MgAgInSn intermetallic (Cm) | DFT (PBEsol) | ρ 6.441 g/cm^3 | average nearest-neighbor distance 2.781 Å | lattice parameter a 7.692 Å | lattice constant b 5.101 Å | lattice parameter c 5.369 Å | conventional unit-cell parameter β 116.5 degrees
GaAl6As5P2 (R3m) | r2SCAN meta-GGA | ρ 3.575 g/cm^3 | average nearest-neighbor distance 2.418 Å | lattice parameter a 3.973 Å | lattice parameter c 68.12 Å | average P-site bond length (4 nearest neighbors) 2.401 Å
LaNiPtGa intermetallic (R3m) | r2SCAN meta-GGA | ρ 9.720 g/cm^3 | average nearest-neighbor distance 2.626 Å | lattice parameter a 4.271 Å | lattice parameter c 15.00 Å | average Pt-site bond length (10 nearest neighbors) 2.813 Å
Ta2VPd9 intermetallic (P-3m1) | r2SCAN meta-GGA | ρ 12.56 g/cm^3 | average nearest-neighbor distance 2.755 Å | lattice parameter a 5.556 Å | lattice parameter c 6.777 Å | V–neighbour distance averaged over the 12 closest atoms 2.787 Å | Ta–neighbour distance averaged over the 12 closest atoms 2.768 Å
cesium barium mercury antimonide CsBaHgSb (F-43m) | r2SCAN meta-GGA | ρ 6.105 g/cm^3 | average nearest-neighbor distance 3.741 Å | lattice parameter a 8.639 Å | average Cs-site bond length (8 nearest neighbors) 3.741 Å
MgGe2S2Se (I4/mmm) | HSE06 hybrid DFT | ρ 4.356 g/cm^3 | average nearest-neighbor distance 2.683 Å | lattice parameter a 3.825 Å | lattice parameter c 16.29 Å | average Ge-site bond length (6 nearest neighbors) 2.718 Å
YScAu intermetallic (I4mm) | r2SCAN meta-GGA | ρ 7.545 g/cm^3 | average nearest-neighbor distance 2.947 Å | lattice parameter a 3.446 Å | lattice parameter c 12.26 Å | average Au-site bond length (12 nearest neighbors) 3.148 Å
BaGa2B2O7 (R32) | HSE06 hybrid DFT | ρ 3.624 g/cm^3 | average nearest-neighbor distance 1.575 Å | lattice parameter a 5.028 Å | lattice parameter c 25.77 Å | average Ba-site bond length (6 nearest neighbors) 2.704 Å
chromium cobalt germanide CrCoGe (P6_3/mmc) | r2SCAN meta-GGA | ρ 8.086 g/cm^3 | average nearest-neighbor distance 2.443 Å | lattice parameter a 4.050 Å | lattice parameter c 5.307 Å | average Cr-site bond length (14 nearest neighbors) 2.684 Å [experiment: a = 4.092, c = 5.145 Å (300 K, diffraction)]
InGa5Bi6 intermetallic (P3m1) | r2SCAN meta-GGA | ρ 7.171 g/cm^3 | average nearest-neighbor distance 2.762 Å | lattice parameter a 4.551 Å | lattice parameter c 22.17 Å | average Bi-site bond length (4 nearest neighbors) 2.783 Å
Mg3ZrAg4 intermetallic (P4/mmm) | r2SCAN meta-GGA | ρ 6.605 g/cm^3 | average nearest-neighbor distance 2.894 Å | lattice parameter a 4.727 Å | lattice parameter c 6.701 Å | average Zr-site bond length (8 nearest neighbors) 2.903 Å
barium strontium cadmium nitride BaSrCd4N4 (C2/m) | r2SCAN meta-GGA | ρ 7.035 g/cm^3 | average nearest-neighbor distance 2.420 Å | lattice parameter a 15.03 Å | lattice constant b 3.844 Å | lattice parameter c 6.661 Å | conventional unit-cell parameter β 116.3 degrees
MoNbPd4 intermetallic (Pmmm) | r2SCAN meta-GGA | ρ 11.21 g/cm^3 | average nearest-neighbor distance 2.744 Å | lattice parameter a 2.780 Å | lattice constant b 3.940 Å | lattice parameter c 8.313 Å | average Mo-site bond length (12 nearest neighbors) 2.766 Å
bismuth indium sulfide BiInS2 (R3m) | DFT (PBEsol) | ρ 6.249 g/cm^3 | average nearest-neighbor distance 2.845 Å | lattice parameter a 3.994 Å | average Bi-site bond length (6 nearest neighbors) 2.831 Å
magnesium beryllium oxide Mg3BeO4 (P6_3mc) | r2SCAN meta-GGA | ρ 2.912 g/cm^3 | average nearest-neighbor distance 1.769 Å | lattice parameter a 6.275 Å | lattice parameter c 4.882 Å | Be–neighbour distance averaged over the 4 closest atoms 1.701 Å | Mg–neighbour distance averaged over the 4 closest atoms 1.963 Å
lithium niobium oxide LiNbO3 (P4mm) | r2SCAN meta-GGA | ρ 3.910 g/cm^3 | average nearest-neighbor distance 1.922 Å | lattice parameter a 3.896 Å | lattice parameter c 4.136 Å | average Li-site bond length (12 nearest neighbors) 2.693 Å [experiment: LiNbO3 (R3c): density = 4.644 g/cm³ (single crystal, congruent composition)]